[HSE] Be2Si2P3As (space group Fmm2), P1 order with 67% unlike pairs: calculated E_gap = 1.49 eV
[GGA-PBEsol] PbSbAsO6 (space group P312), on the lattice of BaSbAsO6: elastic Debye temperature θD = 339.3 K
[r²SCAN] Hf3Zr2In3 (space group Immm), on the lattice of Hf3Ti2In3: mean nearest-neighbour (NN) spacing = 2.997 Å, Zr-site bond length averaged over the 12 nearest neighbours = 3.079 Å
[rev-vdW-DF2] orthorhombic silicon phosphide (space group Cmc2_1): ΔEf = -0.14 eV/atom; vs measured: formation enthalpy = -61.9 kJ/mol (298 K)
[HISS] HfFeH (space group Pmma): calculated E_gap = 0.00 eV
[HSE06+D3] C8H6Te2 (space group P21/c): distance from hydrogen to the closest atom in its first coordination shell = 1.080 Å, d_max from H to its first coordination shell = 1.087 Å
[PET-MAD-S 1.6 (machine-learned potential)] PdGaF6 (space group P-1): GH = 32.71 GPa, Hill-averaged Young's modulus = 78.04 GPa, ν (Hill average) = 0.193, aggregate compressional wave velocity VP = 4.158 km/s, vt (polycrystal) = 2.565 km/s, elastic Debye temperature θD = 366.8 K
[GGA-PBEsol] alpha-bismuth oxide (space group P2_1/c), -2% uniaxial strain along [100]: volume per atom = 16.2 Å3/atom; vs measured: unstrained Bi2O3 (P21/c): volume = 16.51 Å³/atom (diffraction)
[GGA-PBEsol] Ca4O2TeSe (space group Amm2): ΔEf = -2.33 eV/atom
[vdW-DF-cx] VHg (space group R-3m) (remark: not the ground state): magnetic moment per atom = 0.29 μ_B/atom
[HSE] MgV2O4 (space group Cmcm), spins ferromagnetic (remark: doubtful: it includes the strain energy of another functional's geometry): ΔEf = -2.70 eV/atom
[HSE] La2Zn2Cu (space group C2/m): electronic density of states near the Fermi level (within about 0.2 eV) = 0.595 states/eV per atom
[MS-PBEl] Cr11Si5 (space group Pm-3m) (remark: doubtful): magnetic moment per atom = 0.62 μ_B/atom
[HSE] ZnIn2GeO6 (space group R3), -2.4% uniaxial strain along [0001], other dimensions held: mean nearest-neighbour (NN) spacing = 1.954 Å, distance from indium to the closest atom in its first coordination shell = 2.098 Å, d_max from In to its first coordination shell = 2.241 Å
[rev-vdW-DF2] ZnGeSe (space group P3m1): volume per atom = 20.0 Å3/atom
[r²SCAN] NiAgB2F8 (space group P-3m1): volume per atom = 13.3 Å3/atom
[GGA-PBEsol] Ca2MoO5 (space group C2), -1.5% biaxial strain in the (001) plane: volume per atom = 14.5 Å3/atom
[GGA-PBEsol] Rb2Ge2PAs (space group P3m1): calculated E_gap = 0.37 eV
[r2SCAN+rVV10] MnSe (manganese selenide) (space group P-3m1), -2% biaxial strain in the (0001) plane: volume per atom = 23.8 Å3/atom; vs measured: unstrained MnSe (P63mc): volume = 24.70 Å³/atom (diffraction)
[HSE] RbTe (space group P-62m), at 2 GPa: volume per atom = 42.8 Å3/atom
[r²SCAN] Ti3Sn (space group Pm-3m), +3.38% shear strain between [110] and [001] (remark: doubtful): mean Fermi speed = 1.894 10⁵ m/s
[HSE] Mn2CoGe (space group P4/mmm) (remark: doubtful: it relaxed to a cell whose proportions differ from the given one's by over 8%; without LO-TO splitting): highest phonon wavenumber at q = 0 (without LO–TO splitting) = 245 cm-1
[SOGGA] Ti2CdI4 (space group C2/m): ΔEf = -0.71 eV/atom
[GGA-PBEsol] NaFeH3 (space group P6_3/mmc), spins up-up-down-down (remark: doubtful): highest spin moment of any atom = 0.001 μ_B, ΔE vs. the FM-start solution = 79.76 meV per Fe atom
[GGA-PBEsol] CdIn2SnAs3P (space group P1): calculated E_gap = 0.00 eV
[GGA-PBEsol] Hf4TaC5 (space group I4/m): ΔEf = -0.97 eV/atom
[r2SCAN+D3(BJ)] CH7Ga3O (space group P-1) (remark: without LO-TO splitting): highest phonon wavenumber at q = 0 (without LO–TO splitting) = 2184 cm-1
[revTPSS] TaNbN2 (space group P-3m1): volume per atom = 10.8 Å3/atom
[r²SCAN] Hf2ZrSiO8 (space group P-42m), on the lattice of Hf2ZrTiO8: electron effective mass = 2.31 m_e
[r²SCAN] WAs2 (tungsten diarsenide) (space group C2/m), +1.6% biaxial strain in the (001) plane: d_max from As to its first coordination shell = 3.002 Å, out-of-plane strain ε⊥ for the (001) orientation = -1.057 %
[r²SCAN] LaSc2O4 (space group Cmcm): ΔEf = -3.60 eV/atom
[SevenNet-0 (machine-learned potential)] AgAlO2 (silver aluminate) (space group R-3m), on the lattice of AgGaO2: elastic tensor component C44 = 26.15 GPa, ν (Hill average) = 0.299, aggregate compressional wave velocity VP = 5.577 km/s, vt (polycrystal) = 2.985 km/s, elastic Debye temperature θD = 427.1 K